{"compound": "Cs2KCo3Se6", "space_group": "#12", "system": "(100) plane strained biaxially by +2.4%, remaining dimensions unchanged", "method": "B1WC", "calculated electronic band gap [eV]": 1.49}
{"compound": "ordered Cd0.25Zn0.75O", "space_group": "#115", "system": "+1% uniaxial deformation along [001]", "method": "optB86b-vdW", "calculated electronic band gap [eV]": 0.24, "experiment": "Cd0.25Zn0.75O (alloy, P63mc): band gap 2.46 eV (film, near-band-edge luminescence)"}
{"compound": "Na2LiMoF6", "space_group": "Fm-3m", "method": "MS0", "calculated electronic band gap [eV]": 2.32}
{"compound": "Zn2InGa3O8", "space_group": "#166", "method": "evGW0@r2SCAN", "calculated electronic band gap [eV]": 4.19}
{"compound": "tetragonal SiS2", "space_group": "#122", "method": "HSE", "calculated electronic band gap [eV]": 4.22}
{"compound": "TaCuGe2", "space_group": "#129", "method": "TM", "remark": "doubtful: the cell isn't fully relaxed", "calculated electronic band gap [eV]": 0.00}
{"compound": "Pb5SnS2Te4", "space_group": "#6", "method": "GGA-PBEsol", "calculated electronic band gap [eV]": 0.24}
{"compound": "ordered Mg0.4Zn0.6", "space_group": "#166", "method": "HSE", "calculated electronic band gap [eV]": 0.00}
{"compound": "MgHg2ZnSe4", "space_group": "#111", "method": "EV93", "calculated electronic band gap [eV]": 0.87}
{"compound": "Ti2W2CN", "space_group": "#119", "method": "HSE", "calculated electronic band gap [eV]": 0.00}
{"compound": "Sr2AuSb", "space_group": "#139", "method": "N12-SX", "calculated electronic band gap [eV]": 0.79}
{"compound": "MgTi2Ta", "space_group": "#65", "method": "PBEsol+DMFT", "calculated electronic band gap [eV]": 0.00}